Simulation summary

At the rSCAN level, C3 Si2 Zr1 in P63mc (remark: doubtful: it includes the strain energy of another functional's geometry) shows a formation energy of -0.13 eV atom⁻¹.
At the PBEsol level, Hf1 Zr1 in P-6m2 shows a density of 10.17 g/cm3, an average nearest-neighbor distance of 3.121 Å, a unit cell dimension a of 3.171 Å, a unit-cell edge length c of 5.055 Å and a shortest interatomic distance involving Zr of 3.121 Å.
At the LDA level, Al1 C1 O1 Sc1 in R-3m shows a formation energy of -1.91 eV atom⁻¹.
At the PBEsol level, Al3 As8 P3 in P-6 shows a density of 3.690 g/cm3, an average nearest-neighbor distance of 2.361 Å, a unit cell dimension a of 10.53 Å, a unit-cell edge length c of 3.622 Å and an average P-site bond length (5 nearest neighbors) of 2.636 Å.
According to PBEsol, Sr2BiNbO6 in P4/mmm has a formation energy of -2.36 eV atom⁻¹.
At the PBE+D3(BJ) level, a two-dimensional (2D) nanosheet of Bi1 Sb1 Se3 (remark: without LO-TO splitting) shows a highest phonon wavenumber at q = 0 (without LO–TO splitting) of 202 cm-1.
As measured, unstrained AgBr (Fm-3m) has a highest zone-centre phonon of 79 cm⁻¹ (290 K, far-infrared reflection). At the AM05 level, B1 AgBr ((111) plane strained biaxially by +0.5%) (remark: without LO-TO splitting) shows a highest phonon wavenumber at q = 0 (without LO–TO splitting) of 84 cm-1.
According to TPSS, Mo3Re7 in P3m1 (remark: doubtful: the average over energy may be far from the value at the Fermi level itself, and can even change the other way) has an electronic DOS in a window of about ±0.2 eV centered on the Fermi energy of 0.976 states/eV per atom.
Measurements on ZrO2 (Fm-3m) at ambient pressure find a volume of 10.99 Å³/atom (diffraction). According to PBEsol, cubic ZrO2 in Fm-3m (under 16 GPa pressure) has an atomic volume of 10.2 Å3/atom.
According to MACE-MPA-0 (machine-learned potential), Ba3 O9 Sn2 Zr1 in P4/mmm has a lowest Γ-point phonon frequency excluding acoustic modes (imaginary reported as negative) of 69.02 cm-1.
At the PBE level, PbF2 in Fm-3m (-2.4% biaxial strain in the (001) plane) shows a mh* (harmonic average over directions) of 3.761 m₀, a strain energy of 7.537 meV atom⁻¹ and an average of the two in-plane principal stresses (tension taken as positive) of -2.573 GPa.
According to PBEsol, Co1 Cu1 Te4 in P21/c ((001) plane strained biaxially by +3%) has a unit cell dimension a of 6.600 Å, a unit-cell edge length b of 6.514 Å, a unit-cell edge length c of 6.220 Å, a density of 7.866 g/cm3, an average nearest-neighbor distance of 2.571 Å and a smallest first-neighbour distance of copper of 2.617 Å.
According to PBEsol, Ir1 Pt1 Si2 in Pmn21 ((001) plane strained biaxially by +1%) has an atomic volume of 14.7 Å3/atom.
At the PBE+D3(BJ) level, Ga4 S1 Se3 in P3m1 (+2% axial strain along [1-100] at fixed cross-section) shows a calculated lowest direct bandgap of 0.725 eV.
Experiment gives SiC (α (6H), P63mc) a density of 3.2 g/cm³. At the PBEsol level, SiC in P3m1 shows a density of 3.205 g/cm3, an average nearest-neighbor distance of 1.802 Å, a unit cell dimension a of 2.715 Å, a unit-cell edge length c of 9.761 Å and an average C-site bond length (4 nearest neighbors) of 1.690 Å.
According to rSCAN, Al4 As1 P3 in Amm2 (-1.2% [010] uniaxial strain) has a mh* (harmonic average over directions) of 0.353 m₀, a strain energy of 1.288 meV atom⁻¹ and a uniaxial stress (tension positive) of -1.628 GPa.